Q: What does HSE06 give for Sn2Lu2O7 (space group Fd-3m, cubic)?
A: The theoretical minimum vertical gap between the valence and conduction bands is 4.46 eV, the volumetric mass density is 8.50 g/cm³ and the energy relative to the most stable decomposition products is -21 meV per atom.

Q: What does HSE06 give for SnBa2As2 (space group P2_1/c, monoclinic)?
A: The theoretical minimum vertical gap between the valence and conduction bands is 0.84 eV and the theoretical E_gap with SO coupling is 0.81 eV.

Q: What does HSE06+D3 give for In4CdSb4Se (space group R3m, rhombohedral)?
A: The theoretical minimum vertical gap between the valence and conduction bands is 0.48 eV, the theoretical E_gap with SO coupling is 0.22 eV, the volumetric mass density is 5.84 g/cm³ and the energy relative to the most stable decomposition products is 21 meV per atom.

Q: What does HSE06 give for Li4P2O7 (space group P-1)?
A: The theoretical minimum vertical gap between the valence and conduction bands is 7.69 eV, the volumetric mass density is 2.34 g/cm³ and the energy relative to the most stable decomposition products is -10 meV per atom.

Task: estimate the HSE06 result for Au2Se3O10 (space group Cmc2_1, orthorhombic).
Answer: theoretical minimum vertical gap between the valence and conduction bands 2.81 eV

Q: What does r2SCAN give for L21 TiFe2Si?
A: The theoretical minimum vertical gap between the valence and conduction bands is 0.84 eV.
As measured, TiFe2Si (full Heusler L2_1, Fm-3m) has a band gap of 0.4 eV (film, 300 K, optical absorption).

Task: estimate the HSE06 result for anglesite (PbSO4).
Answer: theoretical minimum vertical gap between the valence and conduction bands 6.00 eV

Q: What does HSE06 give for BaSn(BO3)2 (space group R-3)?
A: The theoretical minimum vertical gap between the valence and conduction bands is 5.99 eV.

Task: estimate the HSE06 result for HgTl2SiSe4 (space group I-42m, tetragonal).
Answer: theoretical minimum vertical gap between the valence and conduction bands 1.33 eV

Task: estimate the r²SCAN+U result for In2V2O7 (space group Pnma).
Answer: theoretical minimum vertical gap between the valence and conduction bands 0.78 eV

Task: estimate the HSE06 result for Ta2Sr2O7 (space group Cmcm, orthorhombic).
Answer: theoretical minimum vertical gap between the valence and conduction bands 4.50 eV, volumetric mass density 6.99 g/cm³ and energy relative to the most stable decomposition products -21 meV per atom
When Ta2Sr2O7 (Cmcm) is measured, the band gap is 4.6 eV (powder).

Q: What does HSE06 give for Zn4Te3Se (space group I-42m)?
A: The theoretical minimum vertical gap between the valence and conduction bands is 2.21 eV and the theoretical E_gap with SO coupling is 1.94 eV.

Q: What does HSE06 give for In2Ca2O5 (space group Pnma, orthorhombic)?
A: The theoretical minimum vertical gap between the valence and conduction bands is 2.68 eV.

Task: estimate the HSE06 result for Mg5Se4S (space group R-3m, rhombohedral).
Answer: theoretical minimum vertical gap between the valence and conduction bands 3.54 eV

Task: estimate the HSE06 result for Zn2CdO3 (space group Cc, monoclinic).
Answer: theoretical minimum vertical gap between the valence and conduction bands 1.73 eV

Q: What does r²SCAN+rVV10 give for ZnMgS2 (space group Pna2_1, orthorhombic)?
A: The theoretical minimum vertical gap between the valence and conduction bands is 3.48 eV.

Task: estimate the HSE06 result for Pa2Pb2O7 (space group P1, triclinic).
Answer: theoretical minimum vertical gap between the valence and conduction bands 3.13 eV

Task: estimate the HSE06 result for trigonal MnBi2Se4.
Answer: theoretical minimum vertical gap between the valence and conduction bands 1.16 eV

Q: What does r²SCAN+rVV10 give for Hg3ZnS4 (space group P-43m)?
A: The theoretical minimum vertical gap between the valence and conduction bands is 0.40 eV.

Task: estimate the HSE06 result for montroydite (HgO) (space group Pnma).
Answer: theoretical minimum vertical gap between the valence and conduction bands 2.88 eV and theoretical E_gap with SO coupling 2.41 eV
As measured, it has a band gap of 2.2 eV.

Q: What does HSE06 give for SnCdAg2Se3S (space group P1, triclinic)?
A: The theoretical minimum vertical gap between the valence and conduction bands is 1.15 eV and the theoretical E_gap with SO coupling is 1.11 eV.

Q: What does HSE06+D3 give for Ti2NdNaO6 (space group Pmn2_1, orthorhombic) (remark: 4f levels left out)?
A: The theoretical minimum vertical gap between the valence and conduction bands is 3.92 eV and the theoretical E_gap with SO coupling is 3.89 eV.

Task: estimate the rev-vdW-DF2 result for Nb3TeI3Cl4 (space group P3m1).
Answer: theoretical minimum vertical gap between the valence and conduction bands 0.75 eV

Q: What does HSE06 give for Ta2Ca2O7 (space group Fd-3m, cubic)?
A: The theoretical minimum vertical gap between the valence and conduction bands is 3.85 eV, the theoretical E_gap with SO coupling is 3.80 eV, the volumetric mass density is 6.48 g/cm³ and the energy relative to the most stable decomposition products is 14 meV per atom.